When Au2Mg2Ba (space group No. 139) (+1.5% strain applied along the [001] axis) is calculated with r2SCAN meta-GGA, the volume is 25.3 Å³/atom. We ran r2SCAN+D3(BJ) on C4H8Cl2N8Zn (space group No. 14) (pressure: 1.5 GPa) and found that its mean electron effective mass is 2.42 m_e. When Al2Hg2Y (space group No. 139) is calculated with r2SCAN meta-GGA, the volume is 21.3 Å³/atom. When Lu2Pb2O5 (space group No. 123) is calculated with GGA-PBEsol, the hole mass (harmonic mean over directions) is 0.465 m_e. We ran HISS on RhPd3La4 (space group No. 2) and found that its calculated band gap is 0.00 eV. We ran r2SCAN meta-GGA on CrRuP2 (space group No. 26) and found that its density of states within about 0.2 eV of the Fermi level is 0.701 states/eV per atom. We ran r2SCAN meta-GGA on Zn3Be2S5 (space group No. 160) ([0001] axis strained by +2.4%, remaining dimensions unchanged) and found that its energy relative to the unstrained cell is 5.319 meV/atom and its uniaxial stress, positive in tension is 4.119 GPa. We ran SevenNet-0+D3(BJ) (machine-learned potential) on C2H6Cl5TaSe (space group No. 36) and found that its formation energy is -0.76 eV/atom. When MnBaAs (space group No. 129) is calculated with SevenNet-0 (machine-learned potential) (remark: doubtful: it relaxed to a cell whose proportions differ from the given one's by over 8%), the elastic constant C11 is 52.89 GPa, the elastic constant C12 is 10.78 GPa, the elastic constant C13 is 0.09 GPa, the elastic constant C33 is 0.17 GPa and the elastic constant C44 is -0.09 GPa. When Zn4Cu3Mn (space group No. 123) (biaxially strained by -0.75% in the (100) plane) is calculated with MS1, the density of states within about 0.2 eV of the Fermi level is 0.317 states/eV per atom, the spin polarisation near the Fermi level is -23.16 % and the largest spin moment on one atom is 2.926 μB. We ran TASK on Ag2SrSiS3Se (space group No. 1) and found that its calculated smallest direct gap is 2.104 eV. We ran r2SCAN meta-GGA on Ga4NiGdGe2 (space group No. 166) and found that its density of states within about 0.2 eV of the Fermi level is 0.179 states/eV per atom, its spin polarisation near the Fermi level is 7.70 % and its largest spin moment on one atom is 6.802 μB. We ran evGW@r2SCAN on stannite-type SnHgCu2S4 (pressure: 8 GPa) and found that its calculated band gap is 0.26 eV. Experimentally, SnHgCu2S4 (I-42m) at ambient pressure has a band gap of 0.83 eV (powder, UV/Vis/NIR diffuse reflectance). We ran GGA-PBEsol on Co4Pt7 (space group No. 2) and found that its volume is 13.6 Å³/atom. When PdSn3P4 (space group Fmm2) is calculated with GGA-PBEsol, the volume is 23.9 Å³/atom. When Ir4Nb3HfCa2 (space group No. 21) is calculated with MACE-MPA-0 (machine-learned potential), the shear modulus (Hill average) is 38.67 GPa, the Young's modulus (Hill average) is 104.8 GPa, the Poisson's ratio (Hill average) is 0.356, the longitudinal speed of sound in a polycrystal is 4.104 km/s, the transverse speed of sound in a polycrystal is 1.942 km/s and the elastic Debye temperature is 235.2 K.